Formula; Space group; System; Method; Computed band-gap energy [eV]; experiment
CsNaOsO4; I-4; -; HSE; 2.56; -
PdGe; R-3m; -; optB88-vdW; 0.00; -
Cu2HfBr6; R-3; -; HSE; 2.70; -
Hf3NbCN3; Pmm2; -; HISS; 0.00; -
Sc2CS; R-3m; lattice parameters set to Sc2NS values; HSE; 0.00; -
Ca2ScBiO6; R-3; -; HSE; 4.07; -
LaTi2Ir2; I4/mmm; -; HSE; 0.00; -
Hf2ZrCN2; P3m1; under uniaxial strain of -1.5% in the [11-20] direction; HSE; 0.00; -
Ni5SbTe2; I4/mmm; at a pressure of 4 GPa; rev-vdW-DF2; 0.00; -
ScY2Ga2N5; R3m; -; LDA; 1.47; -
InGa2; Fd-3m; -; PBEsol+SOC; 0.00; -
ordered AlP0.75As0.25; R3m; at a pressure of 2 GPa; HSE; 1.97; -
MoTa2VC3; R3m; -; BEEF-vdW; 0.00; -
scheelite-type ScVO4; -; -; HSE; 4.12; ScVO4 (I41/amd): optical gap = 3.49 eV (77 K, lowest band of the luminescence excitation spectrum)
Sc2Co3Ga; R-3m; at a pressure of 10 GPa; HSE03; 0.00; -
HfNi2Si2; I4/mmm; at 10 GPa; HSEsol; 0.00; -